DFT results

According to r2SCANh, In₆WO₁₂ (space group R3̄) has a computed direct band gap of 3.64 eV, a computed band gap in the presence of spin-orbit coupling of 3.62 eV, a density of 7.63 g/cm3 and a formation energy ΔE_cp relative to the most competing phases of 8 meV/atom.

At the HSE06 level, K₂Tc₃S₆ (space group C2/c) shows a computed direct band gap of 1.75 eV and a computed band gap in the presence of spin-orbit coupling of 1.74 eV.

According to HSE06, Ag₂ZnGeTe₄ (space group I4̄) has a computed direct band gap of 0.86 eV and a computed band gap in the presence of spin-orbit coupling of 0.63 eV.

According to HSE06+D3, HgZn2Te3 (space group Imm2) has a computed direct band gap of 1.51 eV, a computed band gap in the presence of spin-orbit coupling of 1.22 eV, a density of 6.74 g/cm3 and a formation energy ΔE_cp relative to the most competing phases of 4 meV/atom.

Experimentally, CsMgI3 (P63/mmc) has a band gap of 4.8 eV (CsNiCl3 type, approximate value). At the HSE06 level, cesium magnesium triiodide (CsMgI₃) (space group P6₃/mmc) shows a computed direct band gap of 4.18 eV.

At the HSE06 level, CuHg₂InS₄ (space group I4̄2m) shows a computed direct band gap of 0.67 eV and a computed band gap in the presence of spin-orbit coupling of 0.66 eV.

At the HSE06 level, MnV₂O₅ (space group Cmcm) shows a computed direct band gap of 1.72 eV.

According to HSE06, Bi₂SnSe₄ (space group R3̄m) has a computed direct band gap of 0.74 eV.

Measurements on LaNbO4 (C2/c) find an optical gap of 4.35 eV (from a fit that allows for excitons, at an unstated temperature, by diffuse reflectance, on a powder). Measurements on LaNbO4 (monoclinic fergusonite, C2/c) find a band gap of 4.35 eV (powder, UV-vis diffuse reflectance). Measurements on LaNbO4 (monoclinic, C2/c) find a density of 5.906 g/cm³ (powder, X-ray density, XRD unit cell). According to HSE06, lanthanum orthoniobate (LaNbO₄) (space group P2₁/c) has a computed direct band gap of 4.99 eV, a computed band gap in the presence of spin-orbit coupling of 4.91 eV, a density of 5.99 g/cm3 and a formation energy ΔE_cp relative to the most competing phases of 28 meV/atom.

In the lab, Cu2ZnSiSe4 (Pmn21) shows a smallest direct gap of 2.35 eV (wurtz-stannite, 300 K) and a band gap of 2.35 eV (roughly, a direct gap, at room temperature, by electrolyte electroreflectance, on a single crystal). At the HSE06 level, Cu2ZnSiSe4 (space group Pmn21) shows a computed direct band gap of 1.69 eV and a computed band gap in the presence of spin-orbit coupling of 1.65 eV.

According to r2SCAN0, Ca₃MgO₄ (space group Cmmm) has a computed direct band gap of 6.81 eV, a density of 3.45 g/cm3 and a formation energy ΔE_cp relative to the most competing phases of 92 meV/atom.

Experiment gives WSe2 (P63/mmc) a smallest direct gap of 1.73 eV (2H) and a density of 9.2 g/cm³ (hexagonal, 298 K). According to HSE06+D3, tungsten(IV) selenide (WSe₂) (space group P6₃/mmc) has a computed direct band gap of 2.12 eV, a density of 10.00 g/cm3 and a formation energy ΔE_cp relative to the most competing phases of -637 meV/atom.